DFT results

According to DFT (r2SCAN), monoclinic CuBS2 (P2_1) has an E_form of -0.42 eV atom⁻¹.
As measured, Ni3Si2 (Cmc21) has a formation enthalpy of -55.5 kcal/mol (298 K). According to DFT (r2SCAN), orthorhombic Ni3Si2 (Pmma) has an E_form of -0.46 eV atom⁻¹.
According to DFT (r2SCAN), orthorhombic SmNi4Si (Cmmm) has an E_form of -0.56 eV atom⁻¹.
When InSe (R3m) is measured, the formation enthalpy is -118 kJ/mol (at 298 K). At the DFT (r2SCAN) level, orthorhombic indium(II) selenide (Pnnm) shows an E_form of -0.65 eV atom⁻¹.
According to r²SCANh, monoclinic barium metaniobate (C2/m) has an E_form of -3.10 eV atom⁻¹.
At the r²SCAN+rVV10 level, Li4RhH4F (I4/m) shows an E_form of -0.84 eV atom⁻¹.
At the r²SCAN+rVV10 level, LuBiS3 (P213) shows an E_form of -1.32 eV atom⁻¹.
At the r²SCAN+rVV10 level, tetragonal W2O3(PO4)2 (P4_2/m) shows an E_form of -2.31 eV atom⁻¹.
At the hybrid DFT (HSE06) level, orthorhombic TiSi2O6 (Fdd2) shows an E_form of -2.99 eV atom⁻¹.
At the DFT (r2SCAN) level, Sc6Hf4C8Bi (P2/m) shows an E_form of -0.84 eV atom⁻¹.
According to HSE06+D3, orthorhombic Hg2CdSe2S (Cmc2_1) has an E_form of -0.41 eV atom⁻¹.
At the DFT-LDA level, orthorhombic Cr4Co2IrPt (Pmmn) shows an E_form of -0.12 eV atom⁻¹.
At the HSE06+D3 level, BiScS3 (Pnma) shows an E_form of -1.32 eV atom⁻¹.
At the DFT (r2SCAN) level, cubic La4Si3O12 (I-43d) shows an E_form of -3.51 eV atom⁻¹.
At the DFT (r2SCAN) level, rhombohedral Gd2BeSiO6 (R-3) shows an E_form of -3.25 eV atom⁻¹.
According to DFT (r2SCAN), Ti2V4C5 (P2/m) has an E_form of -0.73 eV atom⁻¹.